When C49 zirconium disilicide (biaxially strained by -3% in the (001) plane) is calculated with WC, the computed band gap is 0.00 eV. Measurements on unstrained ZrSi2 (Cmcm) find a band gap of 0 eV (metallic, no gap).
We ran r2SCAN meta-GGA on orthorhombic ordered In0.2Ga0.8N (Imm2, no. 44) and found that its computed band gap is 1.35 eV. Experiment gives In0.2Ga0.8N (alloy, P63mc) a band gap of 2.66 eV (film, 45 nm, band-edge photoluminescence peak).
When Al2B3As3Sb2 (Imm2) (at 4 GPa) is calculated with r²SCAN+D4, the computed band gap is 0.00 eV.
When tetragonal AlMnRh2 (P4/mmm, no. 123) is calculated with HSE06 hybrid DFT, the computed band gap is 0.00 eV.
We ran r²SCAN+SOC on tetragonal Pt2Ti3Si (P4/mmm, no. 123) and found that its computed band gap is 0.00 eV.
We ran HISS on monoclinic GaBr2I (C2/m, no. 12) and found that its computed band gap is 2.78 eV.
We ran B3LYP on cubic Pb2CsFrF6 (Fm-3m, no. 225) (biaxially strained by -0.8% in the (111) plane) and found that its computed band gap is 4.46 eV.
We ran PBEsol+SOC on cubic RhPtSi (F-43m, no. 216) and found that its computed band gap is 0.00 eV.
When trigonal LiRbGeF6 (P312, no. 149) is calculated with HSE06 hybrid DFT, the computed band gap is 8.66 eV.
We ran HSE06 hybrid DFT on orthorhombic CdBeSeTe (I2_12_12_1, no. 24) and found that its computed band gap is 2.20 eV.
We ran GW (G₀W₀@r²SCAN) on cubic Ru2ZrSi (Fm-3m, no. 225) (-3% strain along the [001] axis, no transverse cell relaxation) and found that its computed band gap is 0.46 eV.
When monoclinic ZrLiNaSe3 (C2/m, no. 12) (biaxially strained by -0.8% in the (001) plane) is calculated with DD-RSH-CAM, the computed band gap is 2.13 eV.
When orthorhombic Cd2PbS3 (Imm2, no. 44) (uniaxial [001] strain of +4.5%) is calculated with r2SCAN meta-GGA, the computed band gap is 2.02 eV.
We ran DFT (PBEsol) on trigonal ordered Hg0.375Cd0.625S0.625Se0.375 (P3m1, no. 156) and found that its computed band gap is 0.00 eV.
When tetragonal Ag2BaAs2 (P4/mmm, no. 123) is calculated with rev-vdW-DF2, the computed band gap is 0.00 eV.
We ran TPSS on rhombohedral GeHgSe2 (R3m, no. 160) and found that its computed band gap is 0.00 eV.
We ran HSE06 hybrid DFT on tetragonal Cu5Ag (P4/mmm, no. 123) (uniaxial [110] strain of -1.5%) and found that its computed band gap is 0.00 eV.
We ran mBEEF on monoclinic barium trisulfide (BaS3) (C2/m, no. 12) (in the unit cell of BaSe3) and found that its computed band gap is 0.00 eV. When BaS3 (P-421m) is measured, the band gap is 2.51 eV (nanostructure, diffuse reflectance).
We ran PBEsol0 on monoclinic Sn2HfS4Se2 (Cm, no. 8) (biaxially strained by +1.2% in the (001) plane) and found that its computed band gap is 1.76 eV.
When orthorhombic Ag4HfY (Cmmm, no. 65) is calculated with HSE06 hybrid DFT, the computed band gap is 0.00 eV.
We ran HSE12+SOC on trigonal W2Ti (P-3m1, no. 164) and found that its computed band gap is 0.00 eV.
We ran HSE06 hybrid DFT on tetragonal Pb4CGe3 (P-4m2, no. 115) (biaxially strained by -1.5% in the (001) plane) and found that its computed band gap is 0.00 eV.
When orthorhombic AuMgCsSe2 (Cmme, no. 67) (in the unit cell of CsMgAuTe2) is calculated with DD-PBE0, the computed band gap is 3.45 eV.
When orthorhombic GaV5 (Cmmm, no. 65) (in the unit cell of V5Si) is calculated with r2SCAN meta-GGA, the computed band gap is 0.00 eV.